Calculations on P on the S site (PS) in 1T-tantalum(IV) sulfide in No. 164 (site fraction 1/18) with r2SCAN+D3(BJ) yield a unit-cell edge length a of 3.371 angstrom, a c of 5.895 angstrom, an avg. dopant–NN distance (3 neighbors) of 2.443 angstrom and a relative change in volume per atom of -0.058 %.
Calculations on a (11-20)-cut slab of ZrWC2 (around 9 Å in thickness, indices relative to the ordered structure's axes) with PBEsol yield a unit-cell edge length a of 5.364 angstrom, a cell length b of 5.391 angstrom, a mean NN distance of 2.133 angstrom and a separation of the outermost nuclei along the surface normal of 7.960 angstrom.
Experiment gives ZrOS (P213) a = 5.701 Å (single crystal, 295 K, single-crystal X-ray diffraction) and a density of 4.87 g/cm³ (cubic). With PBEsol, we obtain for cubic zirconium oxysulfide a unit-cell edge length a of 5.677 angstrom, a mass density of 5.056 g/cm³, a mean NN distance of 2.241 angstrom and a smallest interatomic separation of 2.072 angstrom.
Calculations on Co2NiSi6 in No. 164 with PBEsol yield a unit-cell edge length a of 3.758 angstrom and a c of 9.267 angstrom.
Calculations on Si on the Al site (SiAl) in RuCuAl2 in No. 123 (site fraction 1/16) with PBEsol yield a unit-cell edge length a of 3.032 angstrom, a c of 5.648 angstrom, an avg. dopant–NN distance (14 neighbors) of 2.721 angstrom and a relative change in volume per atom of -0.523 %.
Measurements on MoSi2 (P6222) find a = 4.59, c = 6.55 Å (β, hexagonal). Calculations on beta-molybdenum disilicide with r2SCAN yield a unit-cell edge length a of 4.588 angstrom and a c of 6.579 angstrom.
With PBEsol, we obtain for P on the As site (PAs) (4-fold site) in InGaNAs in No. 156 (site fraction 1/8) a unit-cell edge length a of 3.742 angstrom, a c of 12.38 angstrom, an avg. dopant–NN distance (4 neighbors) of 2.427 angstrom and a relative change in volume per atom of -0.763 %.
With PBEsol, we obtain for Sb on the Cd site (SbCd) in Pb3CdTe4 in No. 166 (site fraction 1/4) a unit-cell edge length a of 4.471 angstrom, a c of 44.22 angstrom, an avg. dopant–NN distance (6 neighbors) of 3.078 angstrom and a relative change in volume per atom of 0.685 %.
With PBE, we obtain for In4AlN2Sb3 in No. 8 a unit-cell edge length a of 7.142 angstrom, a cell length b of 4.125 angstrom and a c of 17.98 angstrom.
With PBEsol, we obtain for MnFeNi in No. 156 a unit-cell edge length a of 2.427 angstrom, a c of 5.983 angstrom, a mass density of 9.220 g/cm³, a mean NN distance of 2.369 angstrom and a smallest interatomic separation of 2.340 angstrom.
Calculations on Al6PAs2Sb3 in Pm with PBEsol yield a unit-cell edge length a of 7.197 angstrom, a cell length b of 4.159 angstrom and a c of 10.18 angstrom.
With PBE, we obtain for C on the N site (CN) (site 3 of 4) in Sc5InN6 in No. 10 (site fraction 1/12) a unit-cell edge length a of 5.585 angstrom, a cell length b of 3.232 angstrom, a c of 7.912 angstrom, an avg. dopant–NN distance (6 neighbors) of 2.295 angstrom and a relative change in volume per atom of 0.935 %.
Calculations on NiCu2 in No. 71 with r2SCAN yield a unit-cell edge length a of 2.497 angstrom, a cell length b of 3.534 angstrom and a c of 7.499 angstrom.
Calculations on Pt on the Ru site (PtRu) in L21 TiRu2Al (site fraction 1/16) with PBEsol yield a unit-cell edge length a of 6.030 angstrom, an avg. dopant–NN distance (8 neighbors) of 2.650 angstrom and a relative change in volume per atom of 0.281 %.
Calculations on HfTaC2 in No. 123 with r2SCAN yield a unit-cell edge length a of 3.214 angstrom and a c of 4.535 angstrom.
With PBEsol, we obtain for Ga on the Zn site (GaZn) (site 2 of 2) in MgCdZn2Se4 in No. 6 (x_Ga = 25%) a unit-cell edge length a of 7.195 angstrom, a cell length b of 4.175 angstrom, a c of 7.138 angstrom, an avg. dopant–NN distance (4 neighbors) of 2.576 angstrom and a relative change in volume per atom of 2.553 %.
As measured, NiWO4 (P2/c) has a = 4.6, b = 5.666, c = 4.912 Å (powder X-ray diffraction, on the paper's own axes). With LDA, we obtain for wolframite nickel(II) tungstate a unit-cell edge length a of 4.454 angstrom, a cell length b of 5.554 angstrom, a mass density of 8.505 g/cm³ and a lattice parameter β (conventional cell) of 90.28 degrees.
With PBEsol, we obtain for P on the As site (PAs) in molybdenum monoarsenide (MoAs) in No. 109 (doped with 10% phosphorus and biaxially strained by +0.5% in the (001) plane) a unit-cell edge length a of 3.343 angstrom, a c of 11.33 angstrom, an avg. dopant–NN distance (6 neighbors) of 2.459 angstrom and a relative change in volume per atom of -0.952 %.
With PBEsol, we obtain for Ge2SiC in P3m1 a unit-cell edge length a of 3.508 angstrom and a c of 12.00 angstrom.
Calculations on Ga on the Al site (GaAl) (site 1 of 2) in Ti8Al4CN3 in No. 164 (x_Ga = 25%) with r2SCAN yield a unit-cell edge length a of 3.006 angstrom, a c of 27.07 angstrom, an avg. dopant–NN distance (12 neighbors) of 2.899 angstrom and a relative change in volume per atom of -0.355 %.
Calculations on SnGe in No. 69 with PBE yield a unit-cell edge length a of 5.479 angstrom, a cell length b of 6.096 angstrom, a c of 11.49 angstrom, a mass density of 6.622 g/cm³, a mean NN distance of 2.727 angstrom and a smallest interatomic separation of 2.600 angstrom.
With r2SCAN+D3(BJ), we obtain for P on the Te site (P(Te)) (site 1 of 3) in MoVSeTe3 in No. 156 (site fraction 1/12) a unit-cell edge length a of 3.502 angstrom, a c of 13.39 angstrom, an avg. dopant–NN distance (3 neighbors) of 2.376 angstrom and a relative change in volume per atom of -2.066 %.
Calculations on Br on the S site (BrS) in lead(IV) sulfide (PbS2) in No. 140 (site fraction 1/16) with PBEsol yield a unit-cell edge length a of 6.133 angstrom, a c of 7.444 angstrom, a mean distance between the dopant and the closest atom of 2.786 angstrom and a relative change in volume per atom of 1.998 %.
Calculations on CoNiCu4 in No. 166 with PBEsol yield a unit-cell edge length a of 3.824 angstrom and a c of 18.73 angstrom.
Calculations on Lu substituting for Hf in 1T-HfTe2 in P-3m1 (25% Lu) with r2SCAN+D3(BJ) yield a unit-cell edge length a of 4.013 angstrom, a c of 6.690 angstrom, an avg. dopant–NN distance (6 neighbors) of 2.961 angstrom and a relative change in volume per atom of 1.255 %.
Calculations on NaAg4Br5 in No. 12 with PBE yield a unit-cell edge length a of 13.73 angstrom, a cell length b of 4.177 angstrom, a c of 10.14 angstrom, a mass density of 5.595 g/cm³, a mean NN distance of 2.912 angstrom and a lattice parameter β (conventional cell) of 119.4 degrees.
Calculations on As on the Si site (AsSi) (site 1 of 5) in Co2Ni2Si7Ge in No. 42 (site fraction 1/14) with PBE yield a unit-cell edge length a of 7.710 angstrom, a cell length b of 7.733 angstrom, a c of 10.90 angstrom, an avg. dopant–NN distance (4 neighbors) of 2.377 angstrom and a relative change in volume per atom of 1.557 %.
Calculations on Si on the P site (SiP) (site 5 of 5) in B6P5As in No. 8 (x_Si = 20%) with r2SCAN yield a unit-cell edge length a of 10.83 angstrom, a cell length b of 3.215 angstrom, a c of 9.266 angstrom, an avg. dopant–NN distance (4 neighbors) of 2.042 angstrom and a relative change in volume per atom of 1.458 %.
With PBE, we obtain for Sc3In2N5 in No. 12 a unit-cell edge length a of 10.77 angstrom, a cell length b of 3.255 angstrom, a c of 7.925 angstrom, a mass density of 5.938 g/cm³, a mean NN distance of 2.257 angstrom and a lattice parameter β (conventional cell) of 119.0 degrees.
With r2SCAN, we obtain for Pd substituting for Cu (site 1 of 2) in famatinite Cu3SbS4 in I-42m (1 in 12) a unit-cell edge length a of 5.368 angstrom, a c of 10.85 angstrom, an avg. dopant–NN distance (4 neighbors) of 2.363 angstrom and a relative change in volume per atom of 0.919 %.
With PBEsol, we obtain for Ti on the Mo site (TiMo) in MoAg in No. 11 (site fraction 1/16) a unit-cell edge length a of 2.690 angstrom, a cell length b of 4.100 angstrom, a c of 5.812 angstrom, an avg. dopant–NN distance (12 neighbors) of 2.839 angstrom and a relative change in volume per atom of -0.082 %.
Measurements on NaMnP (P4/nmm) find a = 4.07 Å (powder, 15 K, neutron diffraction) and a density of 3.13 g/cm³ (Cu2Sb type, measured density). With PBE, we obtain for NaMnP in P4/nmm a unit-cell edge length a of 3.755 angstrom, a c of 7.083 angstrom, a mass density of 3.621 g/cm³, a mean NN distance of 2.502 angstrom and a smallest interatomic separation of 2.300 angstrom.